Within r2SCAN+U, CaYMoO4 (P4122) is found to have a V/N of 14.6 Å^3/atom.

Within PBE+U, Ni2KF6 (Fm-3m, no. 225) is found to have an E_f of -2.28 eV per atom.

Within r²SCAN, V3NaSe6 (Cm, no. 8) is found to have a mass per unit volume of 4.54 g/cc, a decomposition energy (negative if stable) of 14 meV per atom, an atomisation energy per atom of 4.00 eV per atom and a DOS(EF) of 0.26 per eV per atom.

Within GGA-PBE, Co4Cr3N2 (P63/mmc, no. 194) is found to have an E_f of -0.20 eV per atom.

Within HSE, TaSiCl8 (Pm, no. 6) is found to have a theoretical bandgap energy of 2.24 eV.

Within G0W0 from r2SCAN (with r2SCAN's spin-orbit coupling added), BiBeO2Cl (C2221) is found to have a theoretical smallest direct gap from G0W0 with spin-orbit coupling of 4.18 eV and a theoretical energy of the minimum direct gap above Eg in G₀W₀ with SO coupling of 0.38 eV.

Within r2SCAN+U, FeCoK2O4 (P2221, no. 17) is found to have a V/N of 15.3 Å^3/atom.

BiMg6Sb3 (P3m1, no. 156) was studied in HSE, where its theoretical min. direct gap equals 1.39 eV. Experimentally, Mg3Sb1.5Bi0.5 (alloy, trigonal La2O3-type, P-3m1) has a band gap of 0.28 eV (300 K, FTIR spectroscopy with Kramers-Kronig analysis).

Within HSE, Cd2AsP3 (Pc, no. 7) is found to have a theoretical bandgap energy of 1.97 eV.

ZnFe3C (R-3m, no. 166) was studied in r²SCAN, where its highest magnetic moment on any atom equals 2.42 μ_B, its μ_0M_s equals 0.00 T, its magnitude of the spin polarization at the Fermi level equals 0.0 % and its energy of the lowest non-ferromagnetic order relative to the ferromagnetic state equals -96 meV per magnetic atom.

matlockite-type BaClF (P4/nmm) was studied in HSE, where its theoretical min. direct gap equals 6.84 eV, its mass per unit volume equals 4.50 g/cc and its decomposition energy (negative if stable) equals -40 meV per atom. When BaClF (P4/nmm) is measured, the density is 4.51 g/cm³ (tetragonal, 291 K).

InLa2Se4Cl (C2/m, no. 12) was studied in HSE, where its theoretical min. direct gap equals 1.44 eV.

In2Ag4Sm (I4/mmm, no. 139) was studied in r²SCAN, where its E_f equals -0.23 eV per atom.

FeK2O3 (C2/c, no. 15) was studied in r2SCAN+U, where its total magnetic moment per atom equals 0.00 μ_B/atom.

Ag2BaO4 (Cmmm, no. 65) was studied in PBEsol, harmonic, where its softest optical mode frequency at q = 0 in GGA-PBEsol (negative if unstable) equals 76 cm-1, its ω_max(Γ) (PBEsol, no NAC) equals 577 cm-1, its PBEsol-calculated frequency of the lowest-lying cell-doubling phonon (negative for an unstable mode) equals -10 cm-1 and its maximum phonon frequency (PBEsol) equals 657 cm-1.

Al2K2Sb2O7 (P-3m1, no. 164) was studied in HSE, where its theoretical min. direct gap equals 4.77 eV.

Within HSE, Pa2InBa2CsO9 (Amm2, no. 38) is found to have a theoretical bandgap energy of 4.81 eV.

Ca3Lu2Hf3O12 (P1) was studied in r²SCAN, where its mass per unit volume equals 7.78 g/cc.

VTa2Ge6 (C222, no. 21) was studied in r²SCAN, where its highest magnetic moment on any atom equals 0.85 μ_B, its μ_0M_s equals 0.00 T, its magnitude of the spin polarization at the Fermi level equals 0.0 % and its energy of the lowest non-ferromagnetic order relative to the ferromagnetic state equals -15 meV per magnetic atom.

Within r2SCAN+U fit to orders, Mn3Fe2O2F8 (P21) (transition: Curie) is found to have a Curie-Weiss temperature from energy mapping of -557 K.

LaRb3I6 (R3, no. 146) was studied in a fit to the RPA's screening (on r2SCAN's bands), where its screening wavenumber equals 1.09 Å⁻¹.

Zr2GeO6 (P-1, no. 2) was studied in GGA-PBE, where its V/N equals 11.5 Å^3/atom.

CoKBr3 (R-3c, no. 167) was studied in r2SCAN+rVV10 fit to orders, Monte Carlo, where its Néel temperature from energy mapping equals 303 K.

SnIn2Br6 (R3, no. 146) was studied in DD-RSH-CAM with spin-orbit coupling, where its theoretical Eg^dir − Eg (DD-RSH-CAM) equals 0.59 eV.